- WAlO4 (Cmmm), [010] axis strained uniaxially by -0.75%: hybrid DFT (HSE06) volume 9.8 Å³ per atom [experiment: unstrained WAlO4 (C2/m): volume = 9.78 Å³/atom (diffraction)]
- Zr4TiIn5 (P4/mmm): DFT-PBEsol volume 20.7 Å³ per atom
- IrPt2CoAl4 (Cmmm): SevenNet-l3i5 (machine-learned potential) volume 13.8 Å³ per atom
- Cu (Im-3m): MACE-MPA-0 (machine-learned potential) volume 12.1 Å³ per atom [experiment: Cu (Fm-3m): volume = 11.60 Å³/atom (diffraction)]